Simulation summary

According to revPBE, monoclinic B$_2$NP [Cm] (remark: doubtful: it includes the strain energy of another functional's geometry) has a formation energy of -0.20 eV per atom. According to PBEsol, orthorhombic Ni$_2$GaBi [Pmc2$_1$] (-1.2% uniaxial strain along [001]) has a longest distance from Bi to its first shell of neighbours of 2.671 Å and a mean transverse strain of 0.498 %. At the PBE level, rhombohedral ordered PdAl$_{0.75}$Ga$_{0.25}$ [R3] shows a density of states within about 0.2 eV of the Fermi level of 0.253 states/eV per atom. At the PET-OMat-S (machine-learned potential) level, rock-salt HfN [Fm$\bar{3}$m] (-2.4% biaxial strain in the (001) plane) shows a volume of 11.2 Å³ per atom. Experimentally, unstrained HfN (Fm-3m) has a volume of 11.53 Å³/atom (diffraction). At the MACE-MPA-0+D3(BJ) (machine-learned potential) level, brucite (MgH$_2$O$_2$) shows a volume of 8.0 Å³ per atom. In experiments on MgH2O2 (P-3m1), the volume is 8.15 Å³/atom (diffraction). According to GW (G0W0@PBE), BaPbTi2O6 [P4mm] has a calculated smallest direct gap of 3.481 eV. At the revPBE level, a freestanding sheet of BiNbS$_2$Se$_2$ (+4.5% biaxial strain in its plane) (remark: doubtful) shows an ionization energy of 5.98 eV. According to PBEsol+D3(BJ), hexagonal Na$_8$InHg$_3$Pb$_4$ [P$\bar{6}$m2] (-1.5% biaxial strain in the (0001) plane) has a density of states within about 0.4 eV of the Fermi level of 0.289 states/eV per atom. At the rVV10 level, monoclinic TiNb$_3$O$_8$ [P2/m] shows a volume of 11.8 Å³ per atom. At the r2SCAN level, rhombohedral ScV [R$\bar{3}$m] (remark: doubtful) shows a density of states at the Fermi level of 1.251 states/eV per atom and a mean Fermi velocity of 3.430 10⁵ m/s. At the LDA level, PbSnO2Se [I4mm] shows a density of states within about 0.2 eV of the Fermi level of 0.412 states/eV per atom. According to r2SCAN, orthorhombic Ga$_2$Al$_2$SbPAs$_2$ [Aem2] has a density of 4.357 g/cm³, a mean distance to the nearest neighbour of 2.448 Å, a lattice constant a of 8.121 Å, a lattice constant b of 8.124 Å and a lattice constant c of 11.46 Å. According to r2SCAN, rhombohedral Li$_8$HfO$_6$ [R$\bar{3}$] (+3.6% biaxial strain in the (0001) plane, other dimensions held) has an electron effective mass of 0.63 electron masses. At the LDA level, diamond-cubic Ge (remark: without LO-TO splitting) shows a highest zone-center phonon of 294 cm⁻¹. As measured, Ge (Fd-3m) has a highest zone-centre phonon of 301 cm⁻¹ (Raman spectroscopy). At the GW (G0W0@PBE) level, cubic CdSe [F$\bar{4}$3m] (-0.75% biaxial strain in the (111) plane) shows a calculated smallest direct gap of 1.264 eV. When unstrained CdSe (zincblende, F-43m) is measured, the band gap is 1.7 eV (300 K). According to r2SCAN, trigonal CrSe$_2$ [P$\bar{3}$m1] (-1.5% biaxial strain in the (0001) plane) has a magnetic moment of 0.76 μB per atom.